Computed values

Mo2Si in P6222, #180
functional: r²SCAN
mean atomic volume: 14.4 A^3/atom

Pd2Mn in Immm, #71
functional: r²SCAN
mean atomic volume: 14.9 A^3/atom

Ga2Cs3Sb3 in P-62m, #189
functional: r²SCAN+rVV10
mean atomic volume: 40.6 A^3/atom

MnRhTe in F-43m
functional: r²SCAN
mean atomic volume: 19.3 A^3/atom

MoVTi3C5 in R3m, #160
functional: r²SCAN
mean atomic volume: 9.9 A^3/atom

NOBF4 in Pnma, #62
functional: HSE06+D3
mean atomic volume: 12.3 A^3/atom

ZrCuSiAs-type MnLaAsO
functional: r²SCAN
mean atomic volume: 19.2 A^3/atom

alpha-W2LuKO8
functional: r²SCAN
mean atomic volume: 12.8 A^3/atom
measured: volume 12.78 Å³/atom (293 K, diffraction)

AgTe in Fm-3m, #225
functional: r²SCAN+rVV10
mean atomic volume: 24.2 A^3/atom
measured: AgTe (Pnma): volume 25.74 Å³/atom (diffraction)

MnNd2BaSeS4 in I4/mcm, #140
functional: r²SCAN
mean atomic volume: 24.5 A^3/atom

Cu2PdCo in P-6m2, #187
functional: r²SCAN
mean atomic volume: 12.4 A^3/atom

Ga2Mg3Sr in P6/mmm, #191
functional: r²SCAN
mean atomic volume: 24.2 A^3/atom

LaAsO in I41/amd, #141
functional: r²SCAN
mean atomic volume: 20.3 A^3/atom

GaCuGe2P4 in Pc, #7
functional: r²SCAN+rVV10
mean atomic volume: 19.2 A^3/atom

ordered Na0.25Li2.75P in R-3m, #166
functional: r²SCAN+rVV10
mean atomic volume: 13.5 A^3/atom

WAlO4 in C2/m, #12
functional: r²SCAN+U+rVV10
mean atomic volume: 9.9 A^3/atom
measured: volume 9.78 Å³/atom (diffraction)

Pb2NaIO6 in Fm-3m, #225
functional: r²SCAN
mean atomic volume: 13.6 A^3/atom

LiRbSi2Te3 in R3c, #161
functional: r²SCAN
mean atomic volume: 33.8 A^3/atom

ReYCs2N4 in Pmn21, #31
functional: r²SCAN
mean atomic volume: 22.8 A^3/atom

Co3GeSi5 in Cmce, #64
functional: r²SCAN
mean atomic volume: 12.7 A^3/atom

ordered Hf0.75Ti0.25O2 in I-42m, #121
functional: r²SCAN
mean atomic volume: 10.9 A^3/atom

Sb4Te2Se in P-3m1, #164
functional: r²SCAN+rVV10
mean atomic volume: 32.6 A^3/atom

Re2PaGe in Fm-3m, #225
functional: GGA-PBEsol
mean atomic volume: 17.2 A^3/atom

Fe4Zn9 in I-43m
functional: r²SCAN
mean atomic volume: 13.5 A^3/atom

NiMg2O3 in Immm, #71
functional: r²SCAN+U
mean atomic volume: 9.2 A^3/atom

Cd4Hg2K2TeSe6 in P42nm, #102
functional: HSE06
mean atomic volume: 30.6 A^3/atom

ZnGeN2 in P-4m2, #115
functional: r²SCAN
mean atomic volume: 11.3 A^3/atom
measured: ZnGeN2 (Pna21): volume 11.40 Å³/atom (diffraction)

Mo8B3 in P4
functional: r²SCAN
mean atomic volume: 13.0 A^3/atom

Mn2HgSrBa3O9 in P321, #150
functional: r²SCAN+U
mean atomic volume: 14.8 A^3/atom

Ti4Li3O8 in Pmm2, #25
functional: r²SCAN
mean atomic volume: 9.2 A^3/atom

TaSc2B6 in P6/mmm, #191
functional: r²SCAN
mean atomic volume: 9.6 A^3/atom

HfSc3Te4 in P-3m1, #164
functional: r²SCAN
mean atomic volume: 25.0 A^3/atom